We ran GFN1-xTB (tight binding) on ZrSi7C8 (Pm) and found that its cell volume per atom is 11.9 Å³ per atom.
We ran PBE on Na$_{2}$SO (P31m) (-2% isotropic strain within the (0001) plane) and found that its cell volume per atom is 17.5 Å³ per atom.
We ran PBE on Cs$_{6}$OI$_{4}$ (R$\bar{3}$c) and found that its cell volume per atom is 53.1 Å³ per atom.
When CoPtGeSi (Pm) is calculated with r2SCAN, the cell volume per atom is 14.0 Å³ per atom.
When CdSeO3 (Pnma) is calculated with MACE-MPA-0 (machine-learned potential), the cell volume per atom is 14.2 Å³ per atom. Measurements on it find a volume of 13.43 Å³/atom (298 K, diffraction).
When FePt2Ni (P4/mmm) (+1% uniaxial strain along [001]) is calculated with EAM (force field), the cell volume per atom is 12.7 Å³ per atom.
We ran PBE on Nb5Si3 (P63/mcm) (at 6 GPa) and found that its cell volume per atom is 15.8 Å³ per atom. Experiment gives Nb5Si3 (I4/mcm) at ambient pressure a volume of 15.91 Å³/atom (diffraction).
We ran PBE+D3(BJ) on ordered MoSe$_{1.25}$Te$_{0.75}$ (Pm) and found that its cell volume per atom is 21.5 Å³ per atom.